DFT results

When hexagonal MnPd in P-6m2, no. 187 is calculated with RPBE (remark: not the ground state), the magnetic moment is 2.2 Bohr magnetons per atom.
When trigonal Mo3VS4Se4 in P3m1, no. 156 is calculated with rSCAN, the magnetic moment is 0.1 Bohr magnetons per atom.
When trigonal CoPtCu in P3m1, no. 156 is calculated with DFT-PBE, the magnetic moment is 0.6 Bohr magnetons per atom.
Experimentally, FeAlO3 (orthorhombic, Pna21) at ambient pressure has a saturation moment per atom of 0.08 μB (powder, approximate, spontaneous magnetization per Fe). We ran DFT (LDA) on rhombohedral FeAlO3 in R32, no. 155 (at 2 gigapascals) and found that its magnetic moment is 0.0 Bohr magnetons per atom.
We ran vdW-DF-C09 on tetragonal CoPdNi in I4mm, no. 107 and found that its magnetic moment is 0.9 Bohr magnetons per atom.
We ran DFT (LDA) on tetragonal Ba2TiRuO6 in P4/mmm, no. 123 ((100) biaxial strain, ε = +1.5%) (remark: doubtful) and found that its magnetic moment is 0.0 Bohr magnetons per atom.
When orthorhombic Re3Fe3Pd2 in Amm2, no. 38 is calculated with DFT-PBE, the magnetic moment is 0.5 Bohr magnetons per atom.
When tetragonal Gd2SiCrO8 in I-4, no. 82 (cell parameters taken from Gd2SiMoO8) is calculated with DFT-PBEsol, the magnetic moment is 1.2 Bohr magnetons per atom.
We ran SCAN on hexagonal CrWN2 in P-6m2, no. 187 and found that its magnetic moment is 0.4 Bohr magnetons per atom.
We ran DFT-PBEsol on Fe2CoPd2Ni in Amm2 (+3% uniaxial strain along [010], other dimensions held) and found that its magnetic moment is 1.5 Bohr magnetons per atom.
We ran DFT (LDA) on hexagonal BiVSe4 in P-6m2, no. 187 (+4.5% shear, axes [11-20] and [0001]) and found that its magnetic moment is 0.1 Bohr magnetons per atom.
When MnNiC2O6 in R-3 is calculated with r2SCAN+rVV10, the magnetic moment is 0.3 Bohr magnetons per atom.
We ran DFT-PBEsol on tetragonal MnPt6Si in P4/mmm, no. 123 (remark: not the ground state) and found that its magnetic moment is 0.0 Bohr magnetons per atom.
We ran DFT (LDA) on Cd3Pr in R-3m (-1% biaxial strain in the (0001) plane) and found that its magnetic moment is 0.0 Bohr magnetons per atom.
Experiment gives GaFeO3 (orthorhombic Pc2_1n, Pna21) a saturation moment per atom of 0.09 μB (ceramic, 5 K, vibrating sample magnetometry). We ran WC on rhombohedral GaFeO3 in R-3, no. 148 and found that its magnetic moment is 0.0 Bohr magnetons per atom.
In the lab, Ni (Fm-3m) shows a saturation moment per atom of 0.606 μB (at absolute zero). When Ni is calculated with DFT-PBE, the magnetic moment is 0.6 Bohr magnetons per atom.
We ran vdW-DF-cx on Sr2RuSnO6 in P4/mmm (at 8 GPa) (remark: not the ground state; doubtful) and found that its magnetic moment is 0.0 Bohr magnetons per atom.
When hexagonal CoCu in P6_3/mmc, no. 194 (uniaxially strained by -0.8% along [1-100]) is calculated with DFT-PBE, the magnetic moment is 0.8 Bohr magnetons per atom.
When orthorhombic ZrTi2TaVN5 in Imm2, no. 44 (uniaxially strained by -3% along [001]) is calculated with DFT-PBE, the magnetic moment is 0.1 Bohr magnetons per atom.
In the lab, unstrained SrRuO3 (orthorhombic perovskite, Pnma) shows a saturation moment per atom of 0.28 μB. We ran PW91 on tetragonal SrRuO3 in I4/mcm, no. 140 (+2.25% (001) biaxial strain, out-of-plane dimension fixed) and found that its magnetic moment is 0.3 Bohr magnetons per atom.
We ran DFT-PBE on gamma′-Co4N (cell parameters taken from Mn4N) and found that its magnetic moment is 1.3 Bohr magnetons per atom.
We ran hybrid DFT (HSE06) on a nanosheet of Fe2S2Se (remark: not the ground state; doubtful) and found that its magnetic moment is 0.7 Bohr magnetons per atom.
When triclinic Na3LiCrO4 in P-1, no. 2 is calculated with DFT (r2SCAN), the magnetic moment is 0.2 Bohr magnetons per atom.
We ran DFT (r2SCAN) on 6H-perovskite LaBa3Ru2O9 and found that its magnetic moment is 0.3 Bohr magnetons per atom.